DFT results

MACE-MPA-0 (machine-learned potential) gives α-SnO (remark: doubtful: it includes the strain energy of another functional's geometry) an energy per atom referenced to the Cmc21 structure of -122.1 meV per atom.
DFT-PBEsol gives B-Nb2O5 in C2/c (-1.5% uniaxial strain along [100], other dimensions held) (remark: doubtful) a hole conductivity effective mass (directional harmonic mean) of 3.233 mₑ.
DFT-PBEsol predicts that GaAlS₃ in #12 has a ΔHf of -0.88 eV atom⁻¹.
DFT-PBE gives PdSeS in #29 (remark: doubtful: it includes the strain energy of another functional's geometry) a ΔHf of -0.24 eV atom⁻¹.
DFT-PBE predicts that Co2Pd in P-3m1 has a net spin moment of 1.26 μ_B/atom.
DFT (LDA) gives LiVO2 in R3m (remark: doubtful) an average DOS within approximately ±0.2 eV of the Fermi level of 0.488 states/eV per atom and an average Fermi velocity of 2.849 10⁵ m/s.
GW (G₀W₀@PBE) gives ordered In₀.₅Ga₀.₅N in #115 (sheared by +5.4% between the [110] and [001] axes) a computed band gap of 0.80 eV. In the lab, In0.5Ga0.5N (alloy, wurtzite, P63mc) shows a band gap of 1.75 eV (film, 295 K, optical absorption).
DFT-PBEsol predicts that MnTiPSb in P3m1 (at 2 GPa) has an average DOS within approximately ±0.2 eV of the Fermi level of 0.659 states/eV per atom, an average Fermi velocity of 2.551 10⁵ m/s, a spin polarization ratio near the Fermi energy of -36.37 % and a largest single-site spin moment (m_max) of 2.427 μ_B.
PET-OMat-S (machine-learned potential) gives Ta₂Si in #140 a mean atomic volume of 16.2 Å³/atom.
optB88-vdW predicts that ordered W₀.₇₅Mo₀.₂₅S₂ in #44 has a mean atomic volume of 18.3 Å³/atom.
PBE+D3(BJ) predicts that Janus SnSSe in #156 ((0001) biaxial strain, ε = +0.75%) (remark: without LO-TO splitting) has a highest phonon wavenumber at q = 0 (without LO–TO splitting) of 301 1/cm.
DFT-PBE gives ordered Ta₀.₅Nb₀.₅As₀.₅P₀.₅ in #44 ((001) biaxial strain, ε = +0.8%) a mean atomic volume of 16.9 Å³/atom.
DFT-r2SCAN predicts that Ti₃Pt₂NiGe₃ in #119 ((001) biaxial strain, ε = +1.2%) has a mean atomic volume of 16.9 Å³/atom.
rVV10 gives TaWO₄ in #187 an average DOS within approximately ±0.2 eV of the Fermi level of 0.506 states/eV per atom.
DFT-PBE gives YIn₂N₃ in #164 a me* of 0.11 mₑ.
MACE-MPA-0+D3(BJ) (machine-learned potential) gives ordered Ge₀.₅Si₀.₅O₂ in #65 (sheared by +3.38% between the [001] and [100] axes) (remark: without LO-TO splitting) a highest phonon wavenumber at q = 0 (without LO–TO splitting) of 880 1/cm.
revPBE predicts that CrNbC₂ in #123 has a mean atomic volume of 10.4 Å³/atom.
DFT-r2SCAN predicts that ZnPbSe2 in P4mm has an average DOS within approximately ±0.2 eV of the Fermi level of 0.193 states/eV per atom and an average Fermi velocity of 5.086 10⁵ m/s.
PBEsol+U gives FeCoF₄ in #65 (-2.4% strain applied along the [010] axis) a largest single-site spin moment (m_max) of 3.445 μ_B.
DFT-PBEsol gives 2H-ZnS (+3% strain applied along the [11̄00] axis) a computed min. direct gap of 2.025 eV. Experimentally, unstrained ZnS (2H, P63mc) has a band gap of 3.91 eV (2 K, gap at Gamma).
DFT-PBE predicts that SnSi2Se6 in C2 has an average distance from the Se site to its first coordination shell of 2.317 Å.
MACE-MPA-0 (machine-learned potential) predicts that ordered Sn₀.₅Si₀.₅O₂ in #216 has a Voigt–Reuss–Hill shear modulus of 25.42 GPa, a Young's modulus E in the Hill approximation of 70.34 GPa, a C11 of 117.0 GPa, a C12 of 92.66 GPa, a C44 of 41.38 GPa and a polycrystalline Poisson's ratio ν (Hill average) of 0.384.
DFT-r2SCAN gives Ba₂FeNbO₆ in #123 (alternating spin-up and spin-down (100) planes) an average DOS within approximately ±0.4 eV of the Fermi level of 0.061 states/eV per atom and a largest single-site spin moment (m_max) of 4.034 μ_B.
BLYP gives CuAl2-type Zr₂Rh a ΔHf of -0.62 eV atom⁻¹.